First-principles data

RuIr5 [Cmmm], +1% biaxial strain in the (001) plane by GGA-PBEsol (remark: without LO-TO splitting) => top zone-centre optical mode 217 1/cm
hcp Ru [P63/mmc] by GFN1-xTB (tight binding) (remark: without LO-TO splitting) => top zone-centre optical mode 196 1/cm
ordered In0.4Al0.6P0.8Sb0.2 [R3m], +1% biaxial strain in the (11-20) plane by HSE (remark: without LO-TO splitting) => top zone-centre optical mode 444 1/cm
L12 Pt3Ni [Pm-3m], +2.25% shear strain between [110] and [001] by r²SCAN (remark: without LO-TO splitting) => top zone-centre optical mode 213 1/cm
CdPd5As [P4/mmm] by MACE-MPA-0 (machine-learned potential) (remark: without LO-TO splitting) => top zone-centre optical mode 208 1/cm
Si5C3Ge2 [I-4m2], +1.6% biaxial strain in the (001) plane, other dimensions held by r²SCAN (remark: without LO-TO splitting) => top zone-centre optical mode 699 1/cm
zinc-blende Si0.5Ge0.5 by r²SCAN (remark: without LO-TO splitting) => top zone-centre optical mode 415 1/cm [expt.: Si0.5Ge0.5 (diamond-type random alloy, Fd-3m): highest zone-centre phonon = 490 cm⁻¹ (film, 300 K, Raman scattering)]
Zr4PtCu [I422] by r²SCAN (remark: without LO-TO splitting) => top zone-centre optical mode 227 1/cm